Simulation summary

BaLaLuTiO₆ in #7 by DFT-r2SCAN -> formation energy -3.6 eV per atom
CaScHg₂ intermetallic in #225 by DFT-r2SCAN -> spin polarisation of the current, negative for the minority spin 0.00 %, lowest plasma frequency of any direction 5.33 eV, highest plasma frequency of any direction 5.33 eV, resistivity times mean free path 12.5 10⁻¹⁶ Ω m², resistivity times mean free path, along the best axis 12.5 10⁻¹⁶ Ω m², resistivity times mean free path, along the worst axis 12.5 10⁻¹⁶ Ω m²
HfBeGa₂ intermetallic in #123 by DFT-r2SCAN -> spin polarisation of the current, negative for the minority spin 0.00 %, lowest plasma frequency of any direction 6.36 eV, highest plasma frequency of any direction 6.39 eV, resistivity times mean free path 13.7 10⁻¹⁶ Ω m², resistivity times mean free path, along the best axis 13.6 10⁻¹⁶ Ω m², resistivity times mean free path, along the worst axis 14.0 10⁻¹⁶ Ω m²
molybdenum trioxide (MoO₃) in #26 by r2SCAN+rVV10 -> volume 14 Å³ per atom [experimental value: MoO3 (Pnma): volume 12.68 Å³/atom (293 K, diffraction)]